Simulation summary

| Crystal | Space group | Case | Method | Remark | Result | experimental value |
|---|---|---|---|---|---|---|
| C15 YFe2 | - | - | BLYP | - | formation energy -0.12 eV per atom | - |
| full-Heusler Co2MnGe | - | - | DFT (PBEsol) | - | volume 11.3 Å³ per atom | - |
| cubic elpasolite Cs2KMnF6 | - | - | vdW-DF2 | - | unit-cell edge length a 9.208 Å | a = 9.067 Å (single crystal, single-crystal X-ray diffraction) |
| EuZn2P2 | P-3m1 | - | optB88-vdW | - | net spin moment 1.40 μB/atom | saturation moment per atom 1.4 μB (trigonal anti-La2O3 (CaAl2Si2) type, single crystal, in a saturating field, magnetisation versus field) |
| perite PbBiO2Cl | - | single point on the r2SCAN geometry | HSE06 hybrid DFT | - | calculated energy band gap 3.09 eV | optical gap 2.45 eV (at an unstated temperature, by diffuse reflectance, on a powder) |
| rock salt EuO | - | - | r2SCANh | - | Debye temperature TD 357 K | Debye temperature 350 K |
| NaCl-type TmTe | - | 4f in valence | PBE+U | - | optical permittivity ε_opt 8.14 | electronic permittivity 4.5 |
| MgCr2O4 | Fd-3m | - | PBE+U | in its own antiferromagnetic order | net spin moment 0.00 μB/atom | - |